Simulation summary

wolframite-type NiMoO4 / HSEsol (remark: not the ground state) / calculated electronic band gap: 2.85 eV; vs expt.: band gap 1.7 eV (polycrystal, 295 K, optical reflectance edge)
Mn2RuC6As6 (P-31m, no. 162) / HISS / calculated electronic band gap: 0.71 eV